Simulation summary

| crystal | space group | functional | mean plasma frequency [eV] | observed |
|---|---|---|---|---|
| K5Pd2As2 | Cmcm | r²SCAN+rVV10, from the Fermi surface | 1.52 | - |
| SrMgGa | P4/nmm | r²SCAN, from the Fermi surface | 3.87 | - |
| RuLa₃ | Pnma | r²SCAN, from the Fermi surface | 1.78 | - |
| Tl₃Ba | P6₃/mmc | r²SCAN+rVV10, from the Fermi surface | 3.93 | - |
| GaTi₂N | P6₃/mmc | r²SCAN, from the Fermi surface | 3.81 | - |
| TaNiTe5 | Cmcm | r²SCAN+rVV10, from the Fermi surface | 2.98 | plasma energy = 3.97 eV (single crystal, along a, Drude-Lorentz fit to polarized infrared reflectance) |
| BaSi7 | C2/m | r²SCAN+rVV10, from the Fermi surface | 3.83 | - |
| Ni₂NaAs₂ | R-3 | r²SCAN+rVV10, from the Fermi surface | 3.17 | - |